Computed values

InCu2VF7 (indium copper vanadium fluoride) (space group Imma) / PBE+U / cell volume per atom 14.3 Å3/atom
Ni2CuZn3 (space group P4/mmm), -1% biaxial strain in the (110) plane / PET-OMat-S (machine-learned potential) / energy relative to the unstrained structure 1.480 meV per atom / average in-plane normal stress (+ tensile, − compressive) -1.982 GPa
Ba2TiTaO6 (barium titanium tantalum oxide) (space group P4/mmm), +3.38% shear, axes [100] and [001] / SevenNet-0 (machine-learned potential) / energy relative to the unstrained structure 4.167 meV per atom / shear stress 2.864 GPa
MgSnPbBr6 (space group P312), at 8 GPa / PET-OMAD-S (machine-learned potential) / cell volume per atom 26.2 Å3/atom
intermetallic PdAuPb4 (space group I422), (001) biaxial strain, ε = +2.4% / EAM (force field) (remark: doubtful: it relaxed to a cell whose proportions differ from the given one's by over 8%) / cell volume per atom 26.3 Å3/atom
Fe3Cu3SSe5 (space group P3m1), biaxially strained by +3% in the (0001) plane, cell otherwise fixed / rev-vdW-DF2 / magnetic moment per atom 0.66 Bohr magnetons per atom
SnGe3 (tin germanide) (space group P-4m2), P-4m2 atomic arrangement / GGA-PBE / near-Fermi-level density of states (DOS, window half-width ≈ 0.4 eV) 0.086 states/eV per atom
CdCr4O7 (cadmium chromium oxide) (space group C2/c) / PBE+U / cell volume per atom 14.3 Å3/atom
Rb2CaH4 (rubidium calcium hydride) (space group I4/mmm), (110) biaxial strain, ε = -1% / HSE06@PBE / calculated band gap 4.47 eV
Sr2HfTiO6 (strontium hafnium titanium oxide) (space group P4/mmm), under uniaxial strain of +1.5% in the [110] direction, other dimensions fixed / PET-MAD-S 1.6 (machine-learned potential) / energy relative to the unstrained structure 2.972 meV per atom / axial stress under uniaxial loading (tensile positive) 4.780 GPa
intermetallic TiNbAl6 (space group Cmmm) / GGA-PBEsol / formation energy per atom -0.42 eV/atom
CaHgSTe (space group P4/mmm), under an applied pressure of 1.5 GPa / PET-OMat-S (machine-learned potential) / cell volume per atom 26.6 Å3/atom
YScInN3 (yttrium scandium indium nitride) (space group I4mm) / GGA-PBEsol / cell volume per atom 12.9 Å3/atom
fluorite CdF2 (space group Fm-3m) / GGA-PBE / cell volume per atom 13.8 Å3/atom; vs lab value: volume = 13.03 Å³/atom (diffraction)
trigonal GST-147, (0001) biaxial strain, ε = -1.2% / r²SCAN+rVV10 / lattice parameter a 4.223 Å / c-axis lattice parameter 24.42 Å / density ρ 6.397 g/cm³ / mean nearest-neighbor separation 2.997 Å / smallest first-neighbour distance of antimony 2.986 Å / maximum distance from Sb to its first-shell neighbors 3.169 Å; vs lab value: unstrained GeSb4Te7 (hexagonal, P-3m1): a = 4.21, c = 23.65 Å; unstrained GeSb4Te7 (trigonal, P-3m1): density = 6.503 g/cm³ (calculated from lattice parameters)
VMgPBr (space group Pmm2) / GGA-PBE / magnetic moment per atom 0.75 Bohr magnetons per atom